We ran optB86b-vdW on CrSi4NbN6 (space group P-3m1, #164) and found that its magnetic moment is 0.27 μB per atom. When Ni3FeSi8 (space group Cmmm, #65) is calculated with r2SCAN, the density of electronic states g(E) within roughly 0.4 eV on either side of the Fermi level is 0.196 states/eV per atom. We ran PBE0@PBE on TaLiS3 (space group R3c, #161) and found that its computed min. direct gap is 2.358 eV. We ran PET-OMat-S (machine-learned potential) on RhCuAl2 (space group P4/mmm) and found that its volume is 13.4 Å3/atom. We ran BLYP on GaCa3 (space group Fm-3m, #225) and found that its volume is 31.4 Å3/atom. We ran PBE on Ge3N4 (space group I-43d, #220) and found that its volume is 11.6 Å3/atom. When Sn3CuO4 (space group Pmm2, #25) (constrained to the CdSn3O4 lattice) is calculated with PBE+D3(BJ), the density of electronic states g(E) within roughly 0.2 eV on either side of the Fermi level is 0.269 states/eV per atom. We ran PBEsol on monoclinic Cu2GeS3 (space group Cc, #9) ((001)-plane biaxial strain: +1%) and found that its longest S bond length in the first coordination shell is 2.351 angstrom and its lattice strain perpendicular to the (001) planes is -0.704 %. We ran PBE on InAlNSb (space group P3m1) and found that its formation enthalpy is 0.03 eV atom⁻¹. We ran r2SCAN on Sr2Pd2In (space group C2/c) (+0.8% uniaxial strain along [001]) and found that its unit cell dimension a is 10.43 angstrom, its unit-cell parameter b is 6.035 angstrom, its c is 8.424 angstrom, its density is 6.487 g/cm3, its average nearest-neighbour interatomic distance is 2.940 angstrom and its minimum first-shell coordination distance d_min of Sr is 3.204 angstrom. In experiments on Sr2Pd2In (C2/c), a = 10.487, b = 6.035, c = 8.306 Å (Crystal structure determination, on the paper's own axes). We ran PBE on ordered Ga0.5Al0.5N (space group P-6m2, #187) (remark: without LO-TO splitting) and found that its ω_max(Γ) is 658 1/cm. We ran MACE-MPA-0 (machine-learned potential) on zinc blende BP (space group F-43m, #216) and found that its empirical-model Hv is 14.31 GPa, its polycrystalline longitudinal sound velocity is 9.607 km s⁻¹, its transverse sound velocity v_t of the polycrystalline aggregate is 5.631 km s⁻¹ and its elastic Debye temperature θ_D is 820.9 K. In experiments on it, the microindentation hardness is 3700 kgf/mm² (sphalerite) and the Debye temperature is 985 K. We ran PBEsol on HfZrN2 (space group P4/mmm) and found that its elastic Debye temperature θ_D is 581.1 K. We ran GFN1-xTB (tight binding) on Si3CGe2 (space group Imm2) (-2% uniaxial strain along [010]) and found that its density of electronic states g(E) within roughly 0.2 eV on either side of the Fermi level is 0.054 states/eV per atom, its elastic strain energy is 3.584 meV per atom and its uniaxial tensile stress (negative in compression) is -3.166 GPa. When Nb2TiSnS8 (space group P3m1, #156) (constrained to the SnZrNb2S8 lattice) is calculated with PBE+D3(BJ), the average nearest-neighbour interatomic distance is 2.496 angstrom and the average Ti-site bond length (6 nearest neighbors) is 2.443 angstrom. When ZrSrO3 (space group Amm2, #38) is calculated with MACE-MPA-0 (machine-learned potential), the volume is 14.9 Å3/atom. In experiments on ZrSrO3 (Pnma), the volume is 13.79 Å³/atom (diffraction). We ran LAK on 1T-HfS2 (space group P-3m1, #164) and found that its conduction-band effective mass is 0.62 m0. We ran SevenNet-0 (machine-learned potential) on Al2Ga2Sc3LuO12 (space group R3, #146) (under uniaxial strain of +1.2% in the [0001] direction) (remark: without LO-TO splitting) and found that its ω_max(Γ) is 688 1/cm. We ran PBE on SnCd3Se2Te2 (space group Pmmm, #47) (constrained to the Pb3SnSe2Te2 lattice) and found that its density of electronic states g(E) within roughly 0.2 eV on either side of the Fermi level is 0.197 states/eV per atom. We ran rev-vdW-DF2 on NbMoSe4 (space group P-6m2) (+1.5% biaxial strain in the (0001) plane) and found that its lattice strain perpendicular to the (0001) planes is -0.629 %. When CoIr2Ru2 (space group R3m, #160) (under uniaxial strain of +4.5% in the [0001] direction) is calculated with PBEsol, the mean transverse normal strain is -0.666 %. When ordered Hg0.2Zn0.8S (space group R3m, #160) (under uniaxial strain of +0.5% in the [1-100] direction) is calculated with MACE-MPA-0 (machine-learned potential), the volume is 21.5 Å3/atom. We ran HSE06@PBE on a sheet of Sn3PbO4 (-1.6% uniaxial strain in its plane, at right angles to a shortest lattice vector) (remark: doubtful) and found that its EA is 2.48 eV. We ran PBEsol on Cu2Ni2Co (space group R-3m, #166) ((0001)-plane biaxial strain: -1.5%) and found that its unit cell dimension a is 2.434 angstrom, its c is 30.72 angstrom, its density is 9.588 g/cm3, its average nearest-neighbour interatomic distance is 2.434 angstrom, its minimum first-shell coordination distance d_min of Cu is 2.434 angstrom and its longest Cu bond length in the first coordination shell is 2.535 angstrom. When PdPtSi2 (space group Pmc21, #26) ((010)-plane biaxial strain: +1.2%) is calculated with PBEsol, the density of electronic states g(E) within roughly 0.2 eV on either side of the Fermi level is 0.240 states/eV per atom, the elastic strain energy is 3.091 meV per atom and the mean biaxial stress (tension positive) is 2.888 GPa. When NaLiTaNbO6 (space group R3) is calculated with PBEsol, the density is 5.853 g/cm3, the average nearest-neighbour interatomic distance is 1.969 angstrom, the unit cell dimension a is 5.341 angstrom, the c is 13.77 angstrom and the average Na-site bond length (12 nearest neighbors) is 2.763 angstrom. When BiF5 (space group I4/m, #87) is calculated with PBE+D3(BJ) (remark: without LO-TO splitting), the ω_max(Γ) is 559 1/cm. In the lab, BiF5 (I4/m) shows a highest zone-centre phonon of 618 cm⁻¹ (powder, 293 K, infrared spectroscopy). We ran PBEsol on Hf2N (space group P42/mnm, #136) (at a pressure of 4 GPa) and found that its volume is 14.7 Å3/atom. When GaBN2 (space group R3m, #160) is calculated with PBEsol, the transverse sound velocity v_t of the polycrystalline aggregate is 5.052 km s⁻¹ and the elastic Debye temperature θ_D is 818.1 K. When MgCd2SeTe2 (space group Cm) (-1.5% uniaxial strain along [010]) is calculated with r2SCAN+D4, the volume is 31.9 Å3/atom. We ran r2SCAN on Cu4ScY3 (space group Im-3m, #229) and found that its unit cell dimension a is 6.820 angstrom, its density is 5.925 g/cm3, its average nearest-neighbour interatomic distance is 2.953 angstrom, its minimum first-shell coordination distance d_min of Sc is 2.953 angstrom and its longest Sc bond length in the first coordination shell is 2.953 angstrom. When ordered Mg0.5Zn0.5O (space group P-6m2, #187) is calculated with PBE, the bulk elastic modulus is 139 GPa.